DFT results

We ran AM05 on omega-Ti and found that its density of states within about 0.2 eV of the Fermi energy is 1.002 states/eV per atom and its average Fermi velocity is 2.168 10⁵ m/s.

When PdPt4 (space group C2/m) is calculated with vdW-DF-cx, the density of states within about 0.2 eV of the Fermi energy is 1.839 states/eV per atom.

When L12 TiAl3 (space group Pm-3m) (+1.5% biaxial strain in the (001) plane) is calculated with MN15-L, the density of states within about 0.2 eV of the Fermi energy is 0.552 states/eV per atom and the average Fermi velocity is 5.385 10⁵ m/s.

When Ca2IrO4 (space group I4/mmm) is calculated with WC, the density of states within about 0.2 eV of the Fermi energy is 0.511 states/eV per atom.

When AuCaGa2Pd (space group I-4m2) (at 2.5 GPa) is calculated with r2SCAN, the density of states within about 0.2 eV of the Fermi energy is 0.429 states/eV per atom.

When BaBi4Hg2 (space group Cmmm) is calculated with optB88-vdW (remark: doubtful), the density of states within about 0.2 eV of the Fermi energy is 0.461 states/eV per atom.

We ran MS-PBEl on hexagonal Fe3Sn and found that its density of states within about 0.2 eV of the Fermi energy is 0.626 states/eV per atom, its spin polarization P close to the Fermi level is -25.52 % and its largest on-site spin moment is 2.568 μ_B. When it is measured, the ordered moment is 2.27 μB (single crystal, for Fe, 2 K, SQUID saturation magnetisation per Fe).

We ran rev-vdW-DF2 on As2LaNi (space group P4/nmm) (+2% biaxial strain in the (001) plane) and found that its density of states within about 0.2 eV of the Fermi energy is 0.703 states/eV per atom.

We ran r2SCAN on SnGe4C (space group Cm) (-1% uniaxial strain along [001]) and found that its density of states within about 0.2 eV of the Fermi energy is 0.088 states/eV per atom, its strain energy is 0.784 meV per atom and its σ (uniaxial, tension positive) is -1.078 GPa.

When cubic SiV3 is calculated with LDA (VWN), the density of states within about 0.2 eV of the Fermi energy is 1.568 states/eV per atom.

We ran HSEsol on CoIrMo2 (space group P4/mmm) and found that its density of states within about 0.2 eV of the Fermi energy is 0.399 states/eV per atom and its average Fermi velocity is 8.441 10⁵ m/s.

When BW2 (space group I4/mcm) (-1.5% uniaxial strain along [001]) is calculated with MS-PBEl, the density of states within about 0.2 eV of the Fermi energy is 0.578 states/eV per atom.

We ran AM05 on TaTiCo3Cu (space group R3m) and found that its density of states within about 0.2 eV of the Fermi energy is 1.264 states/eV per atom.

When AuNiPd2Sn2 (space group P3m1) is calculated with LDA, the density of states within about 0.2 eV of the Fermi energy is 0.399 states/eV per atom.

We ran PBEsol on Cr5Nb3 (space group Cmmm) (on the lattice of V3Cr5) and found that its density of states within about 0.2 eV of the Fermi energy is 0.647 states/eV per atom.

We ran PBEsol on CdFe6Ga (space group P4/mmm) (on the lattice of Fe6GaIn) and found that its density of states within about 0.2 eV of the Fermi energy is 0.716 states/eV per atom, its spin polarization P close to the Fermi level is -39.10 %, its G_VRH is 54.59 GPa, its E_VRH is 147.6 GPa, its C11 is 192.2 GPa and its C12 is 158.1 GPa.

When CuPtI6 (space group C2/m) is calculated with SG4 (remark: doubtful: the average over energy may be far from the value at the Fermi level itself, and can even change the other way), the density of states within about 0.2 eV of the Fermi energy is 0.667 states/eV per atom.

When rutile NiO2 is calculated with r²SCAN+rVV10 (remark: doubtful), the density of states within about 0.2 eV of the Fermi energy is 0.704 states/eV per atom.

When AgSc4Zr (space group P4/mmm) is calculated with PBEsol, the density of states within about 0.2 eV of the Fermi energy is 1.470 states/eV per atom.

We ran LDA on C2In4SnTe (space group P-6m2) and found that its density of states within about 0.2 eV of the Fermi energy is 0.355 states/eV per atom.

When PdSn3 (space group Pmmn) (+1% biaxial strain in the (001) plane) is calculated with PBEsol (remark: doubtful: the k-mesh, or the interpolation on it, may be too coarse), the density of states within about 0.2 eV of the Fermi energy is 0.439 states/eV per atom.

When C4HfTaV2 (space group C2/m) (+1.5% uniaxial strain along [100]) is calculated with BEEF-vdW (remark: doubtful: the average over energy may be far from the value at the Fermi level itself, and can even change the other way), the density of states within about 0.2 eV of the Fermi energy is 0.438 states/eV per atom.

When MnNi5 (space group P-62m) (-2.25% biaxial strain in the (0001) plane) is calculated with LDA, the density of states within about 0.2 eV of the Fermi energy is 1.486 states/eV per atom, the spin polarization P close to the Fermi level is -3.26 % and the largest on-site spin moment is 2.401 μ_B.

When B2 CoGa (-0.75% biaxial strain in the (111) plane) is calculated with PBEsol, the density of states within about 0.2 eV of the Fermi energy is 0.688 states/eV per atom, the average Fermi velocity is 2.659 10⁵ m/s, the strain energy is 2.023 meV per atom and the average of the two in-plane principal stresses (tension taken as positive) is -3.076 GPa.

When ZrPt2SSe5 (space group P3m1) (on the lattice of VPt2SSe5) is calculated with rev-vdW-DF2, the density of states within about 0.2 eV of the Fermi energy is 0.170 states/eV per atom.

When S4Sb3 (space group C2/m) is calculated with rev-vdW-DF2, the density of states within about 0.2 eV of the Fermi energy is 0.282 states/eV per atom.

We ran HSE06 on cubic AlPt3 (+1.6% biaxial strain in the (110) plane) and found that its density of states within about 0.2 eV of the Fermi energy is 0.499 states/eV per atom, its average Fermi velocity is 5.357 10⁵ m/s, its strain energy is 9.424 meV per atom and its average of the two in-plane principal stresses (tension taken as positive) is 6.442 GPa.

We ran LDA on BiIn (space group P-6m2) (+2% uniaxial strain along [0001], other dimensions held) (remark: doubtful: the k-mesh, or the interpolation on it, may be too coarse) and found that its density of states within about 0.2 eV of the Fermi energy is 0.549 states/eV per atom.

We ran PBEsol on L12 NbRu3 and found that its density of states within about 0.2 eV of the Fermi energy is 1.108 states/eV per atom, its average Fermi velocity is 4.838 10⁵ m/s, its G_VRH is 147.6 GPa, its E_VRH is 379.8 GPa, its C11 is 434.7 GPa and its C12 is 227.4 GPa.

When AuPt (space group R-3m) is calculated with PBEsol, the density of states within about 0.2 eV of the Fermi energy is 0.602 states/eV per atom and the average Fermi velocity is 6.408 10⁵ m/s.

When AuV (space group P21/m) is calculated with HSE06 (remark: doubtful), the density of states within about 0.2 eV of the Fermi energy is 0.511 states/eV per atom and the average Fermi velocity is 5.860 10⁵ m/s.

We ran HSE06 on Cu3Au-type Ir3Ti (at 2 GPa) and found that its density of states within about 0.2 eV of the Fermi energy is 0.483 states/eV per atom, its average Fermi velocity is 5.769 10⁵ m/s, its G_VRH is 216.9 GPa, its E_VRH is 537.9 GPa, its C11 is 546.5 GPa and its C12 is 243.2 GPa.